We ran SCAN on HfSiC₂ (space group P4̄m2, No. 115) and found that its formation energy is -0.1 eV/atom. When ZrTiN2 (space group P-6m2) is calculated with r2SCAN, the formation energy is -1.8 eV/atom. When HfZr₂N₃ (space group I4/mmm, No. 139) is calculated with optB88-vdW (remark: doubtful: it includes the strain energy of another functional's geometry), the formation energy is -2.0 eV/atom. We ran PBE on TaNb (space group Pm3̄m, No. 221) and found that its formation energy is 0.0 eV/atom. When KTiS₂ (space group P3̄m1, No. 164) is calculated with PET-MAD-S 1.6 (machine-learned potential), the formation energy is -1.6 eV/atom. We ran PBE on PbTiS₃ (space group P4mm, No. 99) (remark: doubtful: it includes the strain energy of another functional's geometry) and found that its formation energy is -0.9 eV/atom. When TaNbC₂ (space group P6̄m2, No. 187) is calculated with r2SCAN, the formation energy is -0.3 eV/atom. When In₃AlP₄ (space group P4̄m2, No. 115) is calculated with PBEsol, the formation energy is -0.3 eV/atom. Measurements on Nb3Al (Pm-3n) find a formation enthalpy of -77 kJ/mol (powder, 298 K, Knudsen effusion vapour pressure). We ran r2SCAN on Nb3Al (space group Immm) and found that its formation energy is -0.1 eV/atom. We ran optB88-vdW on RhIn₃ (space group Pm3̄m, No. 221) and found that its formation energy is 0.1 eV/atom. We ran TPSS on Ba₂BeN₂ (space group I4/mmm, No. 139) and found that its formation energy is -0.7 eV/atom. When CdBeSSe (space group P3m1) is calculated with LDA, the formation energy is -0.7 eV/atom. When AlTiC2 (space group R-3m) is calculated with PBEsol, the formation energy is -0.1 eV/atom. When GaAl₃P₂As₂ (space group P4̄m2, No. 115) is calculated with WC, the formation energy is -0.5 eV/atom. When LiYSe₂ (space group R3̄m, No. 166) is calculated with PET-OMAD-S (machine-learned potential), the formation energy is -1.7 eV/atom. When Ag2Sn (space group Fm-3m) is calculated with r2SCAN, the formation energy is 0.2 eV/atom. We ran PBEsol on TiPtAl2 (space group P3m1) and found that its formation energy is -0.4 eV/atom. We ran PBE on Li₃Cu (space group Pm3̄m, No. 221) and found that its formation energy is 0.0 eV/atom. When NbVC (space group P3m1, No. 156) is calculated with PBEsol, the formation energy is -0.5 eV/atom. We ran LDA on Heusler NbNi₂Al and found that its formation energy is -0.5 eV/atom. When TaWCo₆ (space group P6̄m2, No. 187) is calculated with PBEsol, the formation energy is -0.2 eV/atom. When HfTaC₂ (space group P4/mmm, No. 123) (m/n superlattice, m = 1, n = 1) is calculated with PBE, the formation energy is -0.8 eV/atom. Measurements on MgSiO3 (enstatite, Pbca) find a formation enthalpy of -1548.9 kJ/mol (298 K). When MgSiO₃ (space group R3̄c, No. 167) is calculated with PBE+D3(BJ) (remark: doubtful: it includes the strain energy of another functional's geometry), the formation energy is -2.5 eV/atom. When In₃GaSb₄ (space group P4̄3m, No. 215) is calculated with LDA, the formation energy is -0.1 eV/atom.